DFT results

[DFT (LDA)] LiNbPtHg (F-43m, no. 216): volume = 15.4 Å³ per atom
[mBEEF] Cs2ScInTe4 (C2): volume = 47.7 Å³ per atom
[DFT-PBEsol] InS (Pnnm, no. 58), (001) biaxial strain, ε = -0.5%: volume = 22.9 Å³ per atom [lab value: unstrained InS (Pnnm): volume 23.29 Å³/atom (diffraction)]
[DFT-HSE06] Sr2CrNbO6 (C2/m, no. 12), uniaxial strain ε = +3% along [010] (remark: not the ground state): volume = 12.4 Å³ per atom